With DFT-PBE, we obtain for Cd substituting for In (site 2 of 2) in In3AlSb3As (Pmmm, orthorhombic) (5.56% Cd) a cell length a of 4.037 angstrom, a b of 5.885 angstrom, a c of 8.919 angstrom, an average of the 6 shortest interatomic distances from the doping site of 3.083 angstrom and an atomic volume change ΔΩ/Ω0 of -0.122 %.
With DFT-PBE, we obtain for LaRu3B2 (P6/mmm, hexagonal) a cell length a of 5.603 angstrom and a c of 3.027 angstrom. In the lab, it shows a = 5.605, c = 3.006 Å (diffraction).
With DFT (r2SCAN), we obtain for K2PtCl4 (P4/mmm) a cell length a of 7.033 angstrom and a c of 4.127 angstrom. When K2PtCl4 (P4/mmm) is measured, a = 6.996, c = 4.105 Å (K2PtCl4 type, 120 K).
With DFT-PBEsol, we obtain for rutile VO2 (under +1.6% of biaxial strain in the (001) plane) a cell length a of 4.612 angstrom and a c of 2.776 angstrom. Measurements on unstrained VO2 (VO2 (R), rutile, P42/mnm) find a = 4.53, c = 2.869 Å (polycrystal).